DFT results

CHGNet 0.3.0 (machine-learned potential) predicts that L12 MgAg₃ has a G_VRH of 13.66 GPa, a Young's modulus E in the Hill approximation of 37.96 GPa, an elastic tensor component C11 of 67.39 GPa, an elastic tensor component C12 of 52.36 GPa, an elastic tensor component C44 of 20.36 GPa and a Poisson's ratio (Hill) of 0.390.
CHGNet 0.3.0 (machine-learned potential) gives beta-dimagnesium silicide a G_VRH of 7.94 GPa, a Young's modulus E in the Hill approximation of 22.77 GPa, an elastic tensor component C11 of 71.93 GPa, an elastic tensor component C12 of 49.77 GPa, an elastic tensor component C44 of 6.34 GPa and a Poisson's ratio (Hill) of 0.434. Experiment gives it a shear modulus of 47.6 GPa (single crystal, isotropic average of measured single-crystal elastic constants), a Young's modulus of 117.7 GPa, a C11 of 121 GPa (single crystal, 298 K, adiabatic), a C12 of 22 GPa (single crystal, 298 K, adiabatic), a C44 of 46.4 GPa (single crystal, 298 K, adiabatic) and a Poisson's ratio of 0.18.
EAM (force field) gives Fe4PtNi3 (P4/mmm) a G_VRH of 48.17 GPa, a Young's modulus E in the Hill approximation of 130.9 GPa, an elastic tensor component C11 of 174.6 GPa, an elastic tensor component C12 of 147.9 GPa, an elastic tensor component C13 of 141.4 GPa and an elastic tensor component C33 of 175.0 GPa.
PET-OMat-S (machine-learned potential) gives ordered Sn₀.₁Si₀.₄Ge₀.₅ (#8) a G_VRH of 44.46 GPa, a Young's modulus E in the Hill approximation of 108.5 GPa, a Poisson's ratio (Hill) of 0.220, a Vickers hardness (empirical model) of 6.714 GPa, a longitudinal wave velocity of the polycrystalline aggregate of 5.405 km s⁻¹ and an aggregate shear-wave velocity V_S of 3.240 km s⁻¹.
MACE-MPA-0 (machine-learned potential) predicts that TaV₂CN₂ (#38) has a G_VRH of 129.6 GPa, a Young's modulus E in the Hill approximation of 343.8 GPa, a Poisson's ratio (Hill) of 0.326, a longitudinal wave velocity of the polycrystalline aggregate of 7.372 km s⁻¹, an aggregate shear-wave velocity V_S of 3.747 km s⁻¹ and a Debye characteristic temperature from elastic data of 586.7 K.
SevenNet-l3i5 (machine-learned potential) gives the iridium palladium nickel silicide IrPdNi₂Si₄ (#6) a G_VRH of 46.62 GPa and a Young's modulus E in the Hill approximation of 128.0 GPa.
SevenNet-0 (machine-learned potential) gives the Hf-V-W compound HfVW (#74) a G_VRH of 28.40 GPa and a Young's modulus E in the Hill approximation of 81.01 GPa.
r2SCAN predicts that marcasite-type FeSe2 (Pnnm) has a G_VRH of 101.9 GPa, a Young's modulus E in the Hill approximation of 240.7 GPa, a Poisson's ratio (Hill) of 0.181, a longitudinal wave velocity of the polycrystalline aggregate of 6.031 km s⁻¹ and an aggregate shear-wave velocity V_S of 3.763 km s⁻¹.
GFN1-xTB (tight binding) gives Al2PAs (R3m) a G_VRH of 32.63 GPa, a Young's modulus E in the Hill approximation of 84.45 GPa, an elastic tensor component C11 of 120.0 GPa, an elastic tensor component C12 of 46.65 GPa, an elastic tensor component C13 of 38.28 GPa and an elastic tensor component C33 of 128.8 GPa.
PET-OMat-S (machine-learned potential) gives Al₈BSi₅ (#166) a G_VRH of 10.59 GPa, a Young's modulus E in the Hill approximation of 30.17 GPa, an elastic tensor component C11 of 90.03 GPa, an elastic tensor component C12 of 57.96 GPa, an elastic tensor component C13 of 44.53 GPa and an elastic tensor component C33 of 130.2 GPa.
LDA gives Al₃NP₂ (#156) a G_VRH of 53.01 GPa, a Young's modulus E in the Hill approximation of 136.1 GPa, an elastic tensor component C11 of 173.7 GPa, an elastic tensor component C12 of 65.25 GPa, an elastic tensor component C13 of 57.56 GPa and an elastic tensor component C33 of 240.7 GPa.
PET-OMat-S (machine-learned potential) gives the iridium vanadium ruthenium oxide IrV₂RuO₆ (#146) a G_VRH of 40.62 GPa, a Young's modulus E in the Hill approximation of 114.4 GPa, an elastic tensor component C11 of 230.8 GPa, an elastic tensor component C12 of 200.0 GPa, an elastic tensor component C13 of 193.3 GPa and an elastic tensor component C33 of 238.2 GPa.
EAM (force field) gives fcc Fe (Fm-3m) (remark: not the ground state) a G_VRH of 28.67 GPa, a Young's modulus E in the Hill approximation of 78.58 GPa, an elastic tensor component C11 of 105.6 GPa, an elastic tensor component C12 of 98.77 GPa, an elastic tensor component C44 of 80.01 GPa and a Poisson's ratio (Hill) of 0.370. Experimentally, it has a Young's modulus of 120 GPa (austenite (fcc), 1185 K, dynamic technique), a C11 of 154 GPa (fcc, 1428 K), a C12 of 122 GPa (γ (fcc), single crystal, 1428 K, adiabatic, approximate) and a C44 of 77 GPa (fcc, 1428 K). Experimentally, Fe (Im-3m) has a Poisson's ratio of 0.28 (welded). Experimentally, Fe (α, Im-3m) has a shear modulus of 80 GPa (298 K).
PBE+D3(BJ) predicts that the scandium tantalum chloride ScTaCl₈ (#3) has a G_VRH of 6.06 GPa and a Young's modulus E in the Hill approximation of 15.49 GPa.
SevenNet-0+D3(BJ) (machine-learned potential) gives CuGaO2 (Pna21) a G_VRH of 25.33 GPa, a Young's modulus E in the Hill approximation of 70.12 GPa, a Poisson's ratio (Hill) of 0.384, a longitudinal wave velocity of the polycrystalline aggregate of 4.830 km s⁻¹, an aggregate shear-wave velocity V_S of 2.095 km s⁻¹ and a Debye characteristic temperature from elastic data of 308.7 K.
PET-OMat-S (machine-learned potential) gives HfZr₂CN₂ (#156) a G_VRH of 145.4 GPa, a Young's modulus E in the Hill approximation of 360.8 GPa, an elastic tensor component C11 of 423.3 GPa, an elastic tensor component C12 of 129.3 GPa, an elastic tensor component C13 of 146.9 GPa and an elastic tensor component C33 of 395.5 GPa.
PET-OMat-S (machine-learned potential) gives the Be-Ni compound Be₁₂Ni (#139) a G_VRH of 74.41 GPa, a Young's modulus E in the Hill approximation of 184.7 GPa, an elastic tensor component C11 of 268.4 GPa, an elastic tensor component C12 of 60.57 GPa, an elastic tensor component C13 of 35.45 GPa and an elastic tensor component C33 of 270.9 GPa.
PET-MAD-S 1.6 (machine-learned potential) gives the zirconium tantalum silicide ZrTaSi₂ (#26) a G_VRH of 102.5 GPa and a Young's modulus E in the Hill approximation of 255.8 GPa.
EAM (force field) gives iron palladium (#221) (remark: not the ground state) a G_VRH of 42.68 GPa, a Young's modulus E in the Hill approximation of 118.2 GPa, an elastic tensor component C11 of 186.7 GPa, an elastic tensor component C12 of 162.0 GPa, an elastic tensor component C44 of 91.29 GPa and a Poisson's ratio (Hill) of 0.384.
PBE gives 2H-elemental silicon a G_VRH of 61.80 GPa, a Young's modulus E in the Hill approximation of 150.5 GPa, a relative energy (diamond lattice taken as zero) of 10.81 meV atom⁻¹, a Poisson's ratio (Hill) of 0.218 and a Vickers hardness (empirical model) of 9.332 GPa. When Si (Fd-3m) is measured, the shear modulus is 63.7 GPa (300 K, sqrt(C44(C11-C12)/2) from single-crystal constants), the Young's modulus is 179 GPa and the microindentation hardness is 11.27 GPa. When Si (diamond, Fd-3m) is measured, the Poisson's ratio is 0.22 (single crystal).
PBE gives PbSrGe₂O₆ (#123) (at the lattice parameters of BaSrGe₂O₆) a G_VRH of 99.07 GPa, a Young's modulus E in the Hill approximation of 238.6 GPa, an elastic tensor component C11 of 225.9 GPa, an elastic tensor component C12 of 87.99 GPa, an elastic tensor component C13 of 88.74 GPa and an elastic tensor component C33 of 228.3 GPa.
PET-OMat-S (machine-learned potential) predicts that the sodium yttrium nickel silicide NaYNi₄Si₂ (#187) has a G_VRH of 35.01 GPa, a Young's modulus E in the Hill approximation of 88.37 GPa, an elastic tensor component C11 of 184.2 GPa, an elastic tensor component C12 of 67.18 GPa, an elastic tensor component C13 of 16.86 GPa and an elastic tensor component C33 of 70.07 GPa.
SevenNet-0 (machine-learned potential) gives the Fe-Pt-Pd-Ni compound FePtPd₃Ni₃ (#115) a G_VRH of 30.45 GPa, a Young's modulus E in the Hill approximation of 86.69 GPa, an elastic tensor component C11 of 210.7 GPa, an elastic tensor component C12 of 207.0 GPa, an elastic tensor component C13 of 162.5 GPa and an elastic tensor component C33 of 222.4 GPa.
EAM (force field) predicts that Ti3CuAl2 (P2/m) has a G_VRH of 32.32 GPa and a Young's modulus E in the Hill approximation of 87.49 GPa.